Computed values

PET-OMat-S (machine-learned potential) gives titanium (Ti) in Fm-3m a V/N of 17.2 Å3/atom. Measurements on Ti (P63/mmc) find a volume of 17.66 Å³/atom (diffraction).

DFT-r2SCAN predicts that GeHfO4 in P63mc has a V/N of 25.1 Å3/atom. In the lab, GeHfO4 (I41/a) shows a volume of 10.34 Å³/atom (diffraction).

DFT-PBEsol predicts that Ti4PtNi3Si4 in Pm ((001) in-plane biaxial strain of +2.4%, no out-of-plane cell relaxation) has an E_strain of 19.48 meV atom⁻¹ and an average in-plane normal stress (+ tensile, − compressive) of 9.260 GPa.

DFT-PBE predicts that lithium aluminium oxide (LiAlO2) in Cmmm has a theoretical density of 2.555 g/cm3, a mean NN distance of 1.823 Å, an a-axis lattice constant of 7.468 Å, a b-axis length of 7.610 Å, a c-axis lattice parameter of 3.016 Å and a ⟨d⟩ from the Al site to its 4 NNs of 1.797 Å. Experimentally, LiAlO2 (γ, P41212) has a density of 2.55 g/cm³.

DFT-HSE06 predicts that a sheet of ZnCdP2S6 (+2% biaxial strain in its plane) has a valence band maximum below the vacuum level of 7.01 eV.

WC predicts that Hf2VCN2 in Imm2 (remark: not the ground state; doubtful) has a calculated band gap of 0.00 eV.

r²SCAN+D3(BJ)-ATM gives La2YAl3O9 in P-3m1 (remark: without LO-TO splitting) a highest Γ-point phonon frequency of 824 1/cm.

PET-MAD-S 1.6+D3(BJ) (machine-learned potential) predicts that YGaAlN3 in Cm has a heat of formation of -1.40 eV/atom.